Q: What does PBE0@PBE give for a (110)-oriented film of ClK (t ≈ 11 Å, outermost K atoms replaced with Na)?
A: The theoretical lowest direct bandgap is 5.977 eV.

Q: What does GGA-PBEsol give for AlN2Sc (110) [P4/mmm, no. 123] (film thickness 4.3 Å)?
A: The theoretical lowest direct bandgap is 1.087 eV.

Task: estimate the GGA-PBE result for a (001) film of LiI (about 15 Å thick, with Cu for the outermost Li).
Answer: theoretical lowest direct bandgap 1.389 eV

Q: What does PW91 give for O4TiZr (110) [C2/m, no. 12] (film thickness 3.6 Å)?
A: The theoretical lowest direct bandgap is 3.761 eV.
In the lab, bulk O4TiZr (alloy, Pbcn) shows a band gap of 3.65 eV (diffuse reflectance at room temperature).

Task: estimate the GGA-PBE result for the (11-20) surface of Ga2Al3As4Sb [R3m] (8.2 Å film).
Answer: theoretical lowest direct bandgap 1.288 eV

Task: estimate the HSE06+D3(BJ) result for AlAsPTl (010) [Pm, no. 6] (film thickness 14.6 Å).
Answer: theoretical lowest direct bandgap 1.309 eV

Q: What does HSEsol give for rutile O2Ti (100) [P42/mnm, no. 136] (film thickness 11.5 Å)?
A: The theoretical lowest direct bandgap is 3.608 eV.
Measurements on bulk O2Ti (rutile, P42/mnm) find a smallest direct gap of 3.2 eV.

Task: estimate the GGA-PBEsol result for a (001) film of SrS (about 9 Å thick, with Ba for the outermost Sr).
Answer: theoretical lowest direct bandgap 1.915 eV

Q: What does HSE06@PBE give for 3C-GaP (110) (film thickness 7.8 Å)?
A: The theoretical lowest direct bandgap is 2.567 eV.
In experiments on bulk GaP (F-43m), the smallest direct gap is 2.78 eV (298 K, at zone centre).

Q: What does HSE give for C6Ge5Si (10-10) [P31m, no. 157] (film thickness 14.3 Å)?
A: The theoretical lowest direct bandgap is 1.218 eV.

Task: estimate the GGA-PBEsol result for Al2NP (100) [P-4m2, no. 115] (film thickness 16.0 Å).
Answer: theoretical lowest direct bandgap 1.141 eV

Q: What does r²SCAN give for Ca2H6Os (111) [Fm-3m, no. 225] (film thickness 8.3 Å)?
A: The theoretical lowest direct bandgap is 3.146 eV.